Calculated properties

Q: What does PET-OMat-S (machine-learned potential) give for Y3ScRh4 (#229)?
A: The compression modulus is 112 GPa.

Q: What does PET-OMat-S (machine-learned potential) give for ScTaPd2Si2 (#160)?
A: The compression modulus is 140 GPa.

Q: What does PET-OMat-S (machine-learned potential) give for Co2AgAl2 (R-3m)?
A: The compression modulus is 124 GPa.

Task: estimate the MACE-MPA-0 (machine-learned potential) result for MgFe6Ga6 (#191).
Answer: compression modulus 112 GPa

Q: What does PET-MAD-S 1.6 (machine-learned potential) give for GaAl2N3 (P3m1)?
A: The compression modulus is 193 GPa.

Q: What does WC give for RbAlO2 (Fd-3m)?
A: The compression modulus is 95 GPa.

Q: What does PET-OMAD-S (machine-learned potential) give for Ga3B2P3Sb2 (R3m)?
A: The compression modulus is 83 GPa.

Q: What does r2SCAN+D3(BJ)-ATM give for In3P2As (#44)?
A: The compression modulus is 67 GPa.

Q: What does PBE give for SnSiO4 (I-4)?
A: The compression modulus is 21 GPa.

Q: What does PET-OMat-S (machine-learned potential) give for InBPAs (#160)?
A: The compression modulus is 73 GPa.

Q: What does PBEsol give for calcite-type aluminum orthoborate?
A: The compression modulus is 217 GPa.
Measurements on it find a bulk modulus of 207.2 GPa (synchrotron powder XRD in a diamond anvil cell at room temperature).

Task: estimate the r2SCAN result for La2SbF2Cl (#99) (on the lattice of La2AsF2Cl).
Answer: compression modulus 100 GPa

Q: What does PBE give for CdZnTe2 (P3m1)?
A: The compression modulus is 38 GPa.

Q: What does PET-MAD-S 1.6 (machine-learned potential) give for V2Ta3C5 (#12)?
A: The compression modulus is 243 GPa.

Task: estimate the PET-OMat-S (machine-learned potential) result for HfZr2TiN4 (#25).
Answer: compression modulus 231 GPa

Task: estimate the SevenNet-l3i5 (machine-learned potential) result for Zr3Mo3GaSn (#146).
Answer: compression modulus 151 GPa

Q: What does MACE-MPA-0 (machine-learned potential) give for MgCdZn2O4 (#156)?
A: The compression modulus is 110 GPa.

Q: What does MACE-MPA-0 (machine-learned potential) give for cubic BaTiO3 (Pm-3m) (started as Pmmm)?
A: The compression modulus is 172 GPa.
Measurements on BaTiO3 (Pm-3m) find a bulk modulus of 200 GPa (cubic perovskite).

Task: estimate the PET-MAD-S 1.6 (machine-learned potential) result for Cu2NF (#115).
Answer: compression modulus 114 GPa

Task: estimate the GFN1-xTB (tight binding) result for Pb6HgZnTe8 (P2/m).
Answer: compression modulus 82 GPa

Q: What does LDA give for MgZnAsI (#156)?
A: The compression modulus is 32 GPa.

Q: What does MACE-MPA-0 (machine-learned potential) give for NbCr2Si6 (#21)?
A: The compression modulus is 209 GPa.

Q: What does PBE give for bcc scandium?
A: The compression modulus is 54 GPa.
In the lab, Sc (hcp, P63/mmc) shows a bulk modulus of 54.6 GPa.

Q: What does PBE give for ZrTiPd2Sn2 (P-4m2)?
A: The compression modulus is 118 GPa.

Q: What does PBEsol give for ordered AlSb0.25P0.75 (#215)?
A: The compression modulus is 76 GPa.

Q: What does MACE-MPA-0 (machine-learned potential) give for TaMnB4 (#160)?
A: The compression modulus is 271 GPa.

Task: estimate the PBE+U result for SnZrO3 (Pm-3m).
Answer: compression modulus 157 GPa

Q: What does SevenNet-0+D3(BJ) (machine-learned potential) give for K2PbGeO4 (#5)?
A: The compression modulus is 36 GPa.

Task: estimate the PBEsol result for ordered Sn0.375Si0.625 (#215).
Answer: compression modulus 68 GPa

Task: estimate the PBEsol result for InGa2As3 (#119).
Answer: compression modulus 61 GPa

Task: estimate the PET-OMAD-S (machine-learned potential) result for BeZn4S5 (I-4m2).
Answer: compression modulus 79 GPa

Task: estimate the MACE-MPA-0 (machine-learned potential) result for Na2BeSiO4 (Pc).
Answer: compression modulus 89 GPa